{"formula": "Zn2BeS2Se", "sg": "P3m1, No. 156", "case": "-1.5% equibiaxial strain in (0001)", "xc": "PBEsol", "atomic volume [A^3/atom]": 18}
{"formula": "hexagonal close-packed titanium", "xc": "r2SCAN", "density of states within about 0.2 eV of the Fermi energy [states/eV per atom]": 0.901, "mean Fermi velocity ⟨vF⟩ [10⁵ m/s]": 3.160, "isotropic shear modulus μ (Hill approximation) [GPa]": 52.86, "Hill-averaged Young's modulus [GPa]": 137.9, "c11 [GPa]": 188.9, "c12 [GPa]": 89.16, "measured": "shear modulus 43 GPa (approximate), Young's modulus 110 GPa (annealed), C11 162.4 GPa (single crystal), C12 92 GPa (hcp)"}
{"formula": "rorisite (CaFCl)", "sg": "P4/nmm", "case": "at 2 GPa", "xc": "GW (G0W0 from PBEsol)", "calculated direct band gap [eV]": 8.789}
{"formula": "tetragonal PbTiO3", "sg": "P4mm", "case": "at 15 GPa", "xc": "PBEsol", "remark": "without LO-TO splitting", "highest-frequency Γ mode without LO–TO splitting [cm^-1]": 607, "measured": "PbTiO3 (tetragonal perovskite, P4mm) at ambient pressure: highest zone-centre phonon 626.8 cm⁻¹ (ceramic, 300 K, unpolarised Raman)"}
{"formula": "MoNb3", "sg": "Fm-3m, No. 225", "xc": "PET-OMAD-S (machine-learned potential)", "heat of formation [eV/atom]": -0.1}
{"formula": "epsilon-titanium dihydride", "sg": "I4/mmm, No. 139", "xc": "PBE", "ρ × λ (directional average) [10⁻¹⁶ Ω m²]": 15.15, "ρ0λ within the basal plane [10⁻¹⁶ Ω m²]": 16.09, "ρ0λ along c [10⁻¹⁶ Ω m²]": 13.56, "Hill-averaged Poisson ratio": 0.425, "speed of sound (longitudinal, polycrystalline) [km/s]": 6.651, "shear sound speed (polycrystalline) [km/s]": 2.402}
{"formula": "AgCuSn", "sg": "F-43m", "xc": "r2SCAN", "atomic volume [A^3/atom]": 19}
{"formula": "NbTa2CN2", "sg": "P3m1, No. 156", "xc": "SevenNet-0 (machine-learned potential)", "bulk modulus B0 [GPa]": 283}